Cr$_{2}$FeS$_{4}$ (space group No. 164) by DFT-PBE -> ΔH$_{f}$ -0.60 eV/atom [experimental value: Cr2FeS4 (Fd-3m): formation enthalpy -0.723 eV per atom (at 298 K, by galvanic cell measurements)]
Al$_{3}$Mn$_{5}$Y$_{4}$ (space group No. 12) by r²SCAN+rVV10 -> volumetric mass density 4.93 g/cm^3, energy above the convex hull of competing phases 5 meV atom⁻¹, energy of cohesion 4.13 eV/atom, total DOS at the Fermi energy 0.77 per eV per atom
HgSi2F6 (space group P21/c) by r²SCAN+D4 -> ΔH$_{f}$ -2.73 eV/atom
TiCrFeS$_{4}$ (space group No. 74) by DFT (r2SCAN) -> volumetric mass density 3.70 g/cm^3, energy above the convex hull of competing phases 27 meV atom⁻¹, energy of cohesion 4.63 eV/atom, total DOS at the Fermi energy 0.08 per eV per atom
double perovskite MnSr$_{2}$TeO$_{6}$ (space group No. 14) by r²SCAN+U -> net magnetic moment μ 0.00 Bohr magnetons per atom
CrTaF8 (space group C2/c) by r²SCAN+U -> ΔH$_{f}$ -3.24 eV/atom
Na2Be2AsP (space group P4mm) by HSEsol -> calculated direct band gap 2.09 eV, volumetric mass density 2.91 g/cm^3, energy above the convex hull of competing phases 8 meV atom⁻¹
PdH (space group No. 225) by DFT (r2SCAN) -> volumetric mass density 10.34 g/cm^3, energy above the convex hull of competing phases 51 meV atom⁻¹, energy of cohesion 3.28 eV/atom, total DOS at the Fermi energy 0.22 per eV per atom [experimental value: cohesive energy 3.29 eV per atom]
Ga$_{2}$BaGeSe$_{6}$ (space group No. 1) by an optimally tuned hybrid with spin-orbit coupling -> calculated band-gap energy 3.18 eV [experimental value: Ga2BaGeSe6 (R3): band gap 2.38 eV]
AgSi$_{2}$BP$_{4}$ (space group No. 121) by HSEsol -> calculated band-gap energy 1.48 eV
A15 AuNb$_{3}$ by DFT (r2SCAN) -> largest atom-resolved magnetic moment 0.14 μB, μ$_{0M}$ 0.11 T, absolute value of the spin polarization at E$_{F}$ 14 %, magnetic energy difference ΔE = E$_{other}$ − E$_{FM}$ (lowest-energy other order) 2 meV per magnetic atom
Pt$_{3}$Na$_{2}$S$_{4}$ (space group No. 166) by hybrid DFT (HSE06) -> volume per atom 23.6 Å³ per atom
CrTeI (space group No. 59) by DFT-PBE -> volumetric mass density 4.89 g/cm^3, energy above the convex hull of competing phases -3 meV atom⁻¹, energy of cohesion 2.92 eV/atom, total DOS at the Fermi energy 0.17 per eV per atom
Lu3Ni2Tl4 (space group P-6) by DFT (r2SCAN) -> net magnetic moment μ 0.00 Bohr magnetons per atom
CeRu2B2 (space group I4/mmm) by DFT (r2SCAN) -> net magnetic moment μ 0.19 Bohr magnetons per atom
YB2C2 (space group I4/mcm) by DFT (r2SCAN) -> net magnetic moment μ 0.00 Bohr magnetons per atom
KPO$_{3}$ (space group No. 14) by hybrid DFT (HSE06) -> calculated direct band gap 7.30 eV
Hf3Bi (space group P-3m1) by r²SCAN+rVV10 -> volume per atom 24.4 Å³ per atom
AuRbF$_{2}$ (space group No. 140) by DFT (r2SCAN) -> ΔH$_{f}$ -1.82 eV/atom
K$_{6}$C$_{2}$O$_{7}$ (space group No. 148) by the learned potential PET-MAD, at its own relaxed structure and not DFT's -> volume after relaxation with a machine-learning potential only 17.69 Å³ per atom, MLFF formation energy at the MLFF-optimized geometry -1.729 eV/atom, ML-potential energy above competing phases at the potential's own optimised structure 46 meV atom⁻¹
YMnCo4 (space group F-43m, cubic), double counting: fixed, kelvin: 1200 by PBEsol+DMFT at 1200 K with a fixed double counting, paramagnetic -> DMFT gap in the paramagnetic phase 0.0 eV, largest dynamically screened local magnetic moment along a single axis in the paramagnetic phase (DMFT) 3.7 μB, maximum DMFT instantaneous local moment √⟨m_z²⟩ 3.84 μB
α-cristobalite AlPO$_{4}$ by hybrid DFT (HSE06) -> calculated direct band gap 7.47 eV
Nb$_{3}$SrO$_{6}$ (space group No. 182), ISPIN = 1 by DFT (r2SCAN) -> volume per atom 14.3 Å³ per atom
AlNaF$_{4}$ (space group No. 63) by r²SCAN+rVV10 -> volumetric mass density 2.80 g/cm^3, energy above the convex hull of competing phases 80 meV atom⁻¹, energy of cohesion 4.97 eV/atom
VBO$_{3}$ (space group No. 15) by DFT-PBE -> largest atom-resolved magnetic moment 1.45 μB, μ$_{0M}$ 0.00 T, magnetic energy difference ΔE = E$_{other}$ − E$_{FM}$ (lowest-energy other order) -17 meV per magnetic atom [experimental value: VBO3 (R-3c): net moment 0.362 μB/atom (from static magnetisation)]
CaSr$_{2}$N$_{6}$ (space group No. 12) by DFT-PBE -> net magnetic moment μ 0.00 Bohr magnetons per atom
CrNa$_{3}$F$_{6}$ (space group No. 148) by r²SCAN+U -> volume per atom 12.6 Å³ per atom [experimental value: CrNa3F6 (P21/c): volume 12.39 Å³/atom (diffraction)]
LaSbOTe2 (space group R-3m) by hybrid DFT (HSE06) -> calculated band-gap energy 1.31 eV
Tl2MnF6 (space group P-3m1) by r²SCAN+U (remark: the magnetic order is undecided) -> net magnetic moment μ 0.33 Bohr magnetons per atom
FeLiF$_{4}$ (space group No. 109) by r²SCAN+U -> calculated direct band gap 3.85 eV
TiVS2 (space group P-6m2) by DFT (r2SCAN) -> calculated band-gap energy 0.00 eV
MoY$_{2}$O$_{6}$ (space group No. 12) by hybrid DFT (HSE06) -> calculated direct band gap 2.91 eV